formula, symmetry, system, measured, theory, remark, result
CrSi, P4/nmm, "neutral silicon vacancy (V_Si), chromium-rich, 32 atoms/cell", -, hybrid DFT (HSE06), doubtful: it includes the strain energy of another functional's geometry, ΔE_f 3.16 eV
Sr₃AuIn₃Ge₂, P31m, "neutral strontium vacancy (V_Sr), 27 atoms per supercell", -, DFT-PBEsol, -, electronic density of states near the Fermi level (within about 0.4 eV) 0.395 states/eV per atom
Mn2FeCo, I-4m2, -, -, MEAM (force field), -, modulus of rigidity (Hill average) 52.96 GPa; E_Hill 143.8 GPa; C11 207.2 GPa; C12 146.5 GPa; C13 147.1 GPa; C33 217.5 GPa
Ni₈N, Fm-3m, -, -, MACE-MPA-0 (machine-learned potential), -, enthalpy of formation 0.04 eV per atom
orthorhombic SiS₂, -, "substitutional tungsten on the silicon site (W_Si), 1/16 substitution", -, PET-OMat-S (machine-learned potential), doubtful: it includes the strain energy of another functional's geometry, substitutional energy 2.53 eV
FePt4Zn, P4/mmm, "(110) surface, 5.8 Å film", -, hybrid DFT (HSE06), -, calculated energy band gap 0.00 eV
FePt₄, I4/m, -, -, DFT (r2SCAN), -, C13 211.1 GPa; C33 307.8 GPa; C44 100.5 GPa; largest atomic spin magnetic moment 3.471 μ_B; ν_VRH 0.359; isotropic aggregate V_P 4.317 km s⁻¹
BaSr2Ga2Si2, Immm, "(100) surface, 10.4 Å film", -, DFT-PBEsol, -, surface energy 0.92 J/m2
Ti₄Pd(101) slab, I4/mmm, film thickness 9.1 Å, -, DFT (r2SCAN), -, average nearest-neighbour interatomic distance 2.686 Å; slab thickness d between the centres of the outermost atoms 8.120 Å; shortest interatomic distance d_min 2.634 Å
NbRhCuIn(110) slab, F-43m, film thickness 8.9 Å, -, DFT (r2SCAN), -, average nearest-neighbour interatomic distance 2.600 Å; slab thickness d between the centres of the outermost atoms 7.135 Å; shortest interatomic distance d_min 2.533 Å
LaRh6Ge4, P-6m2, "neutral Ge vacancy (9-fold site), 33-atom cell", -, DFT-PBEsol, -, electronic density of states near the Fermi level (within about 0.4 eV) 0.571 states/eV per atom
ScPtCu(100) slab, I4mm, film thickness 5.0 Å, -, WC, -, vacuum work function 3.29 eV
Ta₃WMo₂(101) slab, P4/mmm, film thickness 9.1 Å, -, rev-vdW-DF2, -, vacuum work function 4.10 eV
Pd9AgSn2, P4/mmm, "Co substituting for Pd (site 2 of 4), 1 in 18", -, r2SCAN+rVV10, -, substitutional energy 0.84 eV
SiGe, P6₃mc, "neutral germanium vacancy (V_Ge) (site 1 of 3), germanium-rich, 36 atoms/cell", -, vdW-DF-cx, doubtful: it includes the strain energy of another functional's geometry, ΔE_f 2.76 eV
Heusler ZrNi₂Ga(110) slab, Fm-3m, film thickness 6.4 Å, -, r2SCAN+SOC, doubtful, electronic density of states near the Fermi level (within about 0.2 eV) 0.506 states/eV per atom
In₂SeS(110) slab, Pmn2₁, film thickness 7.6 Å, -, HISS+SOC, doubtful: it includes the strain energy of another functional's geometry, surface energy 0.55 J/m2
In₃AlAs₂Sb₂(11-20) slab, P3m1, film thickness 4.4 Å, -, hybrid DFT (HSE06), -, IP 5.65 eV
CaRhAsF, P4/nmm, -, -, DFT-PBEsol, -, enthalpy of formation -1.97 eV per atom
V₂Pt₃, I4/mmm, -, -, HSE12s, -, electronic density of states near the Fermi level (within about 0.4 eV) 0.521 states/eV per atom
Ba₂Au₃CuAs₄, C222, "substitutional antimony on the arsenic site (Sb_As) (site 3 of 3), 1/12 substitution", -, DFT-PBEsol, -, a-axis lattice constant 6.506 Å; cell length b 6.527 Å; unit cell dimension c 10.39 Å; mean dopant–neighbour distance over the 5 closest atoms 2.786 Å; relative variation of the volume per atom 1.401 %
La₃Co₂Sn₇, P2/m, "substitutional zinc on the cobalt site (Zn_Co), 1/4 substitution", -, DFT (r2SCAN), -, electronic density of states near the Fermi level (within about 0.4 eV) 0.492 states/eV per atom
NaLiTeF₆, P312, -, -, DD-r2SCANH, -, calculated energy band gap 7.00 eV
SnGe₁₁, P31m, "substitutional silicon on the germanium site (Si_Ge) (site 3 of 5), 1/66 substitution", -, DFT (LDA), doubtful: it includes the strain energy of another functional's geometry, substitutional energy 0.12 eV
IrAsTe, P2₁3, "substitutional oxygen on the arsenic site (O_As), 1/8 substitution", -, hybrid DFT (HSE06), doubtful: it includes the strain energy of another functional's geometry, substitutional energy 2.26 eV
WRh3, Pmmn, "(001) surface, 4.7 Å film", -, DFT (r2SCAN), -, average nearest-neighbour interatomic distance 2.574 Å; slab thickness d between the centres of the outermost atoms 2.999 Å; shortest interatomic distance d_min 2.555 Å
Sc₄InSe₆, P2₁/m, "substitutional zinc on the indium site (Zn_In), 1/4 substitution", -, DFT (r2SCAN), -, electronic density of states near the Fermi level (within about 0.4 eV) 0.336 states/eV per atom
SrMg₆Zn₄, P-6m2, "substitutional aluminum on the magnesium site (Al_Mg) (12-fold site), 1/18 substitution", -, r2SCAN+SOC, doubtful: it includes the strain energy of another functional's geometry, substitutional energy -0.03 eV
KLi₆BiO₆, R-3m, -, "a = 8.416, c = 7.294 Å (293 K, diffraction)", DFT (r2SCAN), -, a-axis lattice constant 8.394 Å; unit cell dimension c 7.285 Å
TaMn4Al3, P4/mmm, -, -, DFT-PBEsol, -, C13 135.4 GPa; C33 259.4 GPa; C44 99.05 GPa; largest atomic spin magnetic moment 1.997 μ_B; ν_VRH 0.301; isotropic aggregate V_P 6.104 km s⁻¹
Zr₅Ga₄, P6₃/mcm, -, -, TM, -, electronic density of states near the Fermi level (within about 0.4 eV) 0.898 states/eV per atom
MgVO₃(110) slab, Cmcm, film thickness 18.6 Å, -, DFT (LDA), -, E_vac − E_CBM 3.83 eV